- LiBiO3 [R-3c]: DFT-PBEsol (remark: doubtful: it includes the strain energy of another functional's geometry) ΔE_f -1.2 eV/atom
- hexagonal close-packed Re: EAM (force field) average volume per atom 15 A^3/atom [measured: volume 14.71 Å³/atom (diffraction)]
- ordered WSe0.5Te1.5 [C2/m, monoclinic], two-dimensional structure, 1-layer slab: rev-vdW-DF2 ΔE_f -0.1 eV/atom
- Cd4Hg2SSe5 [P3m1, trigonal], neutral selenium-on-mercury antisite defect (SeHg) (next to 1 S and 3 Se), 36-atom supercell, referenced to the pure elements: PET-OMat-S (machine-learned potential) energy of formation 1.5 eV
- TiSi [Cmmm, orthorhombic], (010) facet, slab thickness = 4.2 Å: DFT-PBEsol WF 3.4 eV
- ordered Cd0.5Zn0.5Cl2 [P2/m, monoclinic], two-dimensional structure, 2L: PBE+D3(BJ) electron affinity 3.9 eV
- Sr2HfZrO6 [I4/m], H substituting for O (2-fold site), 1 in 18: SevenNet-l3i5+D3(BJ) (machine-learned potential) substitution energy E_sub 5.3 eV
- LaNiBP [P4/nmm, tetragonal], (100) facet, slab thickness = 12.1 Å: DFT (r2SCAN) density of electronic states g(E) within roughly 0.2 eV on either side of the Fermi level 0.329 states/eV per atom
- ordered In0.5Al0.5Se, two-dimensional structure: DFT-PBEsol (remark: doubtful) m_e* 0.21 m₀
- monoclinic ZrO2 [P21/c], (001) surface, 10.4 Å film: DFT-PBEsol γ_surf 1.5 J/m^2 [measured: ZrO2 (monoclinic, P21/c): mean surface energy 3.4 J/m² (surface enthalpy, anhydrous surface, averaged over facets, calorimetry on nanoparticles)]
- ordered In0.25Ga0.75Te0.5Se0.25S0.25, two-dimensional structure: PET-OMAD-S (machine-learned potential) ΔE_f -0.4 eV/atom
- MoNiSi [F-43m, cubic], (110) facet, slab thickness = 7.8 Å: DFT-PBEsol mean nearest-neighbour distance 2.358 Å, separation of the film's two opposite outermost atomic planes 5.924 Å, shortest interatomic distance d_min 2.309 Å
- InSb, (100) slab, around 12 angstroms thick, outermost antimony swapped out for phosphorus: rev-vdW-DF2 density of electronic states g(E) within roughly 0.2 eV on either side of the Fermi level 0.460 states/eV per atom
- Cd3SeTe2 [Imm2, orthorhombic], (010) facet, slab thickness = 13.5 Å: DFT-PBEsol electron affinity 4.3 eV
- MgMnGe, (001) slab, ~13 Å thick: DFT-PBE net spin moment 0.7 μB per atom
- W5Mo2 [C2/m, monoclinic], (001) facet, slab thickness = 10.5 Å: PET-OMat-S (machine-learned potential) γ_surf 3.2 J/m^2
- SnCuO2 [P4mm, tetragonal], two-dimensional structure, 3L: optB86b-vdW+U (remark: doubtful: the k-mesh, or the interpolation on it, may be too coarse) density of electronic states g(E) within roughly 0.2 eV on either side of the Fermi level 0.448 states/eV per atom
- Zr2CN [R-3m, rhombohedral], niobium dopant on a zirconium site (NbZr), 1/14 substitution: DFT-PBEsol density of electronic states g(E) within roughly 0.4 eV on either side of the Fermi level 0.268 states/eV per atom
- NbSiC2 [P3m1, trigonal], nitrogen dopant on a carbon site (NC) (next to 4 Si), 1/16 substitution: MACE-MPA-0 (machine-learned potential) substitution energy E_sub -1.3 eV
- AlIn3SbAs3 [R3m]: MACE-MPA-0 (machine-learned potential) G_H 21.84 GPa, Young's modulus (Voigt–Reuss–Hill average) 57.50 GPa, highest Gamma-point phonon wavenumber of the calculated cell 306.8 cm^-1, mixing energy relative to AlIn3As4 and AlIn3Sb4 in the P-43m structure 16.17 meV atom⁻¹, VRH Poisson's ratio 0.317, empirically estimated Vickers hardness 3.298 GPa
- Sn2GeSi9 [P31m], neutral Si vacancy (next to 1 Ge, 1 Si and 2 Sn), 36-atom cell, from the pure elements: PET-MAD-S 1.6 (machine-learned potential) energy of formation 2.2 eV
- GeSe2 [I-42d, tetragonal], (110) facet, slab thickness = 10.7 Å: DFT-PBE electron affinity 4.7 eV
- 3R-WS2, two-dimensional structure, 1-layer slab: r2SCAN+D3(BJ)-ATM ΔE_f -0.9 eV/atom
- Fe2P-type BaCl2: HSE06@PBE computed VBM–CBM gap 5.8 eV